Calculated properties

At the DFT-r2SCAN level, MgCoC (No. 156) (remark: the magnetic order is undecided) shows a magnetic moment of 0.5 μB per atom.

According to r2SCAN+rVV10, GaAl2MoTe6 (C2) has a density of 4.99 g/cm³, an energy above competing phases of 102 meV/atom and a cohesive energy of 3.49 eV/atom.

According to DFT-r2SCAN, AlGe₂N₃ (No. 29) has a formation energy of -0.6 eV per atom.

According to DFT-r2SCAN, the (10-1) surface of Ca2PdWO6 (P21/c) has a surface energy of 0.7 J/m².

According to DFT-r2SCAN, TiSi₂N₄ (No. 62) has a density of 3.34 g/cm³, an energy above competing phases of 91 meV/atom and a cohesive energy of 6.07 eV/atom.

At the r2SCAN+rVV10 level, VSCl (No. 9) shows a largest atomic moment of 1.72 μB, a magnetisation of 0.39 T and a lead of parallel spins over the best other order of 2 meV per magnetic atom.

At the r2SCAN+U level, LuCuO₃ (No. 178) shows a shear modulus of 68 GPa.

At the DFT-r2SCAN level, CsMnIrH₆ (No. 182) shows a density of 4.97 g/cm³, an energy above competing phases of -36 meV/atom and a cohesive energy of 3.10 eV/atom.

Experimentally, SnSe (orthorhombic distorted rocksalt) has a band gap of 0.9 eV. According to G0W0 with spin-orbit coupling, SnSe (No. 87) has a calculated band gap of 1.5 eV.

At the r2SCAN+U level, NiTeO₃ (No. 62) shows a volume of 12 Å³ per atom.

At the PBEsol against the same mixture relaxed again level, ScCr2Zn (P4/nmm) (compare: mixture) shows an energy in PBEsol above the mixture of its competing phases of 155 meV per atom.

At the r2SCAN+rVV10 level, Cs₃SbTe₄ (No. 217) shows a volume of 46 Å³ per atom.

At the r2SCAN+rVV10 level, CrNb4S8 (R3m) (remark: the magnetic order is undecided) shows a magnetic moment of 0.2 μB per atom.

At the DFT-r2SCAN level, the (001) face of GdCo (No. 141) shows a surface energy of 0.7 J/m².

According to DFT-r2SCAN, YFe₃Co₂ (No. 191) has a density of 7.14 g/cm³, an energy above competing phases of 70 meV/atom, a cohesive energy of 4.68 eV/atom and a states at Fermi level of 0.57 per eV per atom.

According to the RPA on a second structure type (on r2SCAN's orbitals), MgTiN2 (R-3m) (type: chalcopyrite) has a relative energy of the chalcopyrite form by the RPA of 174 meV per atom and an absolute RPA energy difference from the chalcopyrite form of 174 meV per atom.

According to DFT-HSE06, Be₂B₂O₅ (No. 5) has a calculated band gap of 8.9 eV.

At the DFT-r2SCAN level, LaY₂H₆ (No. 139) shows a mass that the first step gives off as H2 of 0.62 %.

At the DFT-r2SCAN level, VMn₇C₂ (No. 123) shows a volume of 13 Å³ per atom.

According to DFT-r2SCAN, PdB (P-3m1) has a density of 8.81 g/cm³, an energy above competing phases of 171 meV/atom, a cohesive energy of 5.18 eV/atom and a states at Fermi level of 0.09 per eV per atom.

Experiment gives Co0.75Se (alloy, γ) a formation enthalpy of -54.5 kJ/mol (298.15 K, recalculated from 700 K with estimated heat capacity, electrochemical cell EMF). According to DFT-r2SCAN, Co3Se4 (Cmmm) has a formation energy of -0.2 eV per atom.

At the r2SCAN+rVV10 level, Bi2SnTe5 (C2) shows a formation energy of -0.2 eV per atom.

According to DFT-r2SCAN, the (11-20) face of wurtzite MgSe has a surface energy of 0.5 J/m².

Experimentally, ReB2 (hexagonal ReB2, P63/mmc) has a bulk modulus of 360 GPa (synchrotron powder XRD in diamond anvil cell). According to DFT-r2SCAN, ReB₂ (No. 166) has a bulk modulus of 352 GPa.

According to r2SCAN+rVV10, VCu₂Bi (No. 139) has a magnetic moment of 0.0 μB per atom.

At the DFT-r2SCAN level, Co₅AlSi₂ (No. 55) shows a density of 7.35 g/cm³, an energy above competing phases of 81 meV/atom, a cohesive energy of 4.87 eV/atom and a states at Fermi level of 0.59 per eV per atom.

According to DFT-r2SCAN, V₄ZnSi₃ (No. 140) has a magnetic moment of 0.0 μB per atom.

At the r2SCAN+rVV10 level, the (01-13) face of SrCd₂Sb₂ (No. 164) shows a surface energy of 0.6 J/m².

According to r2SCAN+U, BaNi2HfO6 (P1) has a largest atomic moment of 1.67 μB, a magnetisation of 0.00 T and a lead of parallel spins over the best other order of -56 meV per magnetic atom.

At the DFT-r2SCAN level, VCr₂AlC₂ (No. 194) shows a largest atomic moment of 1.68 μB, a magnetisation of 0.62 T, a size of the spin polarisation at Fermi level of 43 % and a lead of parallel spins over the best other order of 7 meV per magnetic atom.

At the DFT-r2SCAN level, Sc₃RhB₂ (No. 62) shows a formation energy of -0.4 eV per atom.

According to PBEsol+DMFT at 600 K, paramagnetic, copper metaborate CuB₂O₄ (double counting: following, bands: pbesol, kelvin: 600) has a paramagnet's largest lasting local moment along one axis by DMFT of 0.88 μB and a largest instantaneous local moment along one axis by DMFT of 0.95 μB.